First-principles data

With DFT (r2SCAN), we obtain for Li6Ca2SnS6 [R-3] a magnetic moment of 0.00 μB per atom.
Calculations on Eu3Cu2In9 [Immm] with DFT (r2SCAN) yield a B0 of 49 GPa.
With hybrid DFT (HSE06), we obtain for Zn2GeSiSb4 [I-4] an average volume per atom of 28.1 Å³/atom.
Measurements on RbCuO (I4/mmm) find a volume of 22.04 Å³/atom (diffraction). With r2SCAN+U, we obtain for RbCuO [I4/mmm] an average volume per atom of 21.7 Å³/atom.
With hybrid DFT (HSE06), we obtain for Li2BiSbSe4 [Imma] a computed Eg of 1.70 eV.
With Boltzmann equation in PET-MAD, on a structure that the potential relaxed and DFT didn't, we obtain for AgCuAuTaTe4 [P3m1] (temperature: 300) a MLIP-BTE ⟨κ_lat⟩ at 300 K of 1.11 W/mK, a lattice thermal conductivity (LTC) along the highest-LTC direction, MLFF-based BTE, 300 K of 1.14 W/mK, a MLIP-BTE phonon thermal conductivity at 300 K, minimised over all directions of 1.10 W/mK, a max-to-min anisotropy ratio of the phonon thermal conductivity at 300 K from BTE calculations with a machine-learned force field of 1.04, an average lattice thermal conductivity without isotope scattering at 300 K from the Boltzmann transport equation with a machine-learned interatomic potential of 1.12 W/mK and a MLIP-BTE average phonon linewidth normalized by frequency at 300 K of 3.14 %.
With DFT (PBEsol), we obtain for HfTaGeAs3 [Pmm2] a magnetic moment of 0.00 μB per atom.
Calculations on Ta3Ge [Cmcm] with DFT (PBEsol) yield an average volume per atom of 17.1 Å³/atom.
Calculations on Rb2As3 [Fmmm] with HSE06 with spin-orbit coupling yield a computed Eg of 0.93 eV.
With DFT (r2SCAN), we obtain for Ta3C [R-3c] a calculated density of 15.24 g cm⁻³, a signed distance to the hull of all other phases (positive above) of 184 meV per atom, a cohesive energy Ec of 8.21 eV per atom and an electronic density of states at the Fermi level N(EF) of 1.02 per eV per atom.
Calculations on ordered SnTe0.2S0.8 [Cmc2_1] (temperature: 300) with Boltzmann equation in r2SCAN+rVV10 yield a r2SCAN BTE lattice thermal conductivity at 300 K, averaged over x, y and z of 1.32 W/mK, a smallest eigenvalue of the κL tensor at 300 K (r2SCAN-BTE) of 0.78 W/mK, an anisotropy factor κ_lat(max)/κ_lat(min) at T = 300 K from the BTE with the r2SCAN meta-GGA of 2.44, a mean fractional phonon linewidth at T = 300 K from r²SCAN Boltzmann transport calculations of 2.35 % and an off-diagonal fraction κOD/κL at 300 K (BTE, r2SCAN) of 14.31 %.
Measurements on BaC2 (I4/mmm) find a formation enthalpy of -18 kcal/mol (298 K). With DFT (r2SCAN), we obtain for barium dicarbide (BaC2) [Cmce] a formation enthalpy of -0.09 eV per atom.
With DFT (r2SCAN), we obtain for CsMg6Al5Te14 [P1] a magnetic moment of 0.00 μB per atom.
Calculations on Ti2NbVW2Zn [I4mm] with DFT (r2SCAN) yield a B0 of 175 GPa.
Calculations on orthorhombic MnCoGe (double counting: fixed, bands: r2scan, kelvin: 600, wavelength: 5000) with r2SCAN+DMFT at 600 K with a fixed double counting yield an Eg from paramagnetic DMFT optics of 0.0 eV, a 5000 nm optical reflectivity within DMFT of 78 %, an α_DMFT(λ = 5000 nm) of 20.2 per μm, a ∫σ_DMFT(ω)dω/∫σ_band(ω)dω for ħω below 0.5 eV of 78 %, a solar-weighted absorptance of a smooth, flat surface from dynamical mean-field theory of 44 % and a DMFT luminous transmittance of a 10 nm thick metallic film of 27 %.
Experiment gives SnS (Pnma) a formation enthalpy of -100 kJ/mol (298 K). With r2SCAN+rVV10, we obtain for stannous sulfide (SnS) [P-43m] a formation enthalpy of -0.44 eV per atom.